We ran PBEsol on Al$_{6}$Zn$_{8}$Cu$_{3}$Y$_{2}$ (R-3m, no. 166) and found that its bulk modulus B is 103 GPa.
We ran r²SCAN on Mg4Pd3Cu (Im-3m) and found that its bulk modulus B is 96 GPa.
We ran r²SCAN on Sc$_{2}$SeS$_{2}$ (Immm, no. 71) and found that its bulk modulus B is 61 GPa.
We ran r²SCAN on PtGe$_{2}$P$_{2}$ (P2$_{1}$/c, no. 14) and found that its bulk modulus B is 125 GPa.
We ran r2SCAN+rVV10 on PdZnO$_{3}$ (R-3, no. 148) and found that its bulk modulus B is 191 GPa.
As measured, ZrW2O8 (cubic, P213) has a bulk modulus of 72.5 GPa. We ran r²SCAN on ZrW$_{2}$O$_{8}$ (zirconium tungstate) (C2/m, no. 12) and found that its bulk modulus B is 21 GPa.
When Y$_{2}$Ba$_{3}$O$_{6}$ (I4/mmm, no. 139) is calculated with r²SCAN, the bulk modulus B is 91 GPa.
When AlBe$_{2}$KO$_{4}$ (P-3m1, no. 164) is calculated with r²SCAN, the bulk modulus B is 170 GPa.
We ran r²SCAN on Fe$_{3}$Y (R-3m, no. 166) and found that its bulk modulus B is 109 GPa.
When Ga$_{5}$AgS$_{8}$ (P-42m, no. 111) is calculated with r²SCAN, the bulk modulus B is 45 GPa.
We ran r2SCAN+rVV10 on InSiAs (Imm2, no. 44) and found that its bulk modulus B is 68 GPa.
As measured, FeB4 (orthorhombic Pnnm) has a bulk modulus of 252 GPa (300 K, single crystal X-ray diffraction in diamond anvil cell). We ran r²SCAN on FeB4 (P42/nmc) and found that its bulk modulus B is 317 GPa.
When AgCd3 (I4/mmm) is calculated with r²SCAN, the bulk modulus B is 67 GPa.
When BiSbTe$_{3}$ (P2$_{1}$/m, no. 11) is calculated with r2SCAN+rVV10, the bulk modulus B is 29 GPa.
We ran r²SCAN on OsScGe (P-62m, no. 189) and found that its bulk modulus B is 179 GPa.
We ran r2SCAN+U on VAgTl$_{2}$O$_{4}$ (C2/c, no. 15) and found that its bulk modulus B is 18 GPa.